## La2YMn4Sn4 (Immm)
PBEsol+SOC results
remark: not the ground state
magnetic moment per atom: 1.3 Bohr magnetons per atom

## VAlO3 (P63/mmc), spins parallel
DFT-PBEsol results
magnetic moment per atom: 0.4 Bohr magnetons per atom

## Ti2WMoCo8 (P3m1), external pressure of 1.5 GPa
DFT-r2SCAN results
magnetic moment per atom: 0.9 Bohr magnetons per atom

## NaCl-type uranium monobismuthide
DFT (LDA) results
magnetic moment per atom: 1.3 Bohr magnetons per atom

## NdAlSi2 (P-3m1)
PBEsol+SOC results
magnetic moment per atom: 0.8 Bohr magnetons per atom

## Sc3CoRh2Pt6 (C2/m)
DFT (LDA) results
magnetic moment per atom: 0.1 Bohr magnetons per atom

## Co4P6N12O (I-43m)
DFT-HSE06 results
remark: not the ground state
magnetic moment per atom: 0.5 Bohr magnetons per atom

## CoFe2Se4 (C2/m)
PBEsol+SOC results
magnetic moment per atom: 0.4 Bohr magnetons per atom

## potassium cobalt fluoride (P4/mmm), uniaxial [001] strain of +1.5%
DFT (LDA) results
magnetic moment per atom: 0.0 Bohr magnetons per atom

## Co5Fe2 (C2/m)
DFT-PBEsol results
magnetic moment per atom: 1.8 Bohr magnetons per atom

## MoSn2O6 (P42/mnm)
DFT-PBEsol results
magnetic moment per atom: 0.1 Bohr magnetons per atom

## MnFe3PdNi5 (Pmm2)
BEEF-vdW results
magnetic moment per atom: 1.5 Bohr magnetons per atom

## Li2MnCl4 (I-42m), up-up-down magnetic order
revM06 results
magnetic moment per atom: 0.2 Bohr magnetons per atom

## Mg5CoS6 (C2/m)
DFT-r2SCAN results
magnetic moment per atom: 0.2 Bohr magnetons per atom

## oxygen (P41212)
LC-ωPBE results
magnetic moment per atom: 1.0 Bohr magnetons per atom

## Cs2NiCl5 (P4/mmm)
DFT-PBEsol results
magnetic moment per atom: 0.0 Bohr magnetons per atom

## diiron silicide (P-3m1), -1% isotropic strain within the (0001) plane
PBEsol+SOC results
magnetic moment per atom: 0.7 Bohr magnetons per atom

## Cu2CoI4 (Fmm2)
DFT (LDA) results
magnetic moment per atom: 0.0 Bohr magnetons per atom

## MnCu4S5 (I-4), +1% isotropic strain within the (001) plane
BEEF-vdW results
remark: doubtful: the smearing may have much effect on the result
magnetic moment per atom: 0.1 Bohr magnetons per atom

## Co5Pb (Cmmm), spins ferromagnetic
DFT-r2SCAN results
remark: doubtful: it relaxed to a cell whose proportions differ from the given one's by over 8%
magnetic moment per atom: 1.5 Bohr magnetons per atom

## MnCoC2 (Pm)
DFT-r2SCAN results
magnetic moment per atom: 0.9 Bohr magnetons per atom

## Fe2CoNi (P4/mmm), on the lattice of Fe2NiPt
r²SCAN+SOC results
magnetic moment per atom: 2.1 Bohr magnetons per atom

## cubic SRO
DFT-r2SCAN results
magnetic moment per atom: 0.4 Bohr magnetons per atom
experiment: SrRuO3 (orthorhombic perovskite, Pnma): saturation moment per atom = 0.32 μB (single crystal, magnetization)

## ferrous chloride, atomically thin sheet, in the CuCl2 lattice
DFT (LDA) results
magnetic moment per atom: 1.3 Bohr magnetons per atom

## Co4FePtNi12 (P-1), uniaxial [100] strain of -1%
DFT-HSE06 results
magnetic moment per atom: 1.2 Bohr magnetons per atom

## Ru5CoPd3Pt (Pmm2), on the lattice of Fe5CoPd3Pt
DFT-PBEsol results
magnetic moment per atom: 0.1 Bohr magnetons per atom

## BaCaRuAlO6 (F-43m)
r²SCAN+SOC results
remark: not the ground state
magnetic moment per atom: 0.3 Bohr magnetons per atom

## MnCo3Pt2Ni2 (P-4m2)
DFT-PBEsol results
magnetic moment per atom: 1.3 Bohr magnetons per atom

## Fe2Ru9Cu (P4/mmm), +1.5% biaxial strain in the (001) plane
DFT-r2SCAN results
remark: doubtful
magnetic moment per atom: 0.1 Bohr magnetons per atom

## TaFeRh6 (P4/mmm)
DFT-HSE06 results
magnetic moment per atom: 0.5 Bohr magnetons per atom

## Mn2IrCo2CuAl2 (Fmm2)
DFT-PBEsol results
magnetic moment per atom: 1.0 Bohr magnetons per atom

## MgFePd6 (Cmcm)
DFT-r2SCAN results
magnetic moment per atom: 0.6 Bohr magnetons per atom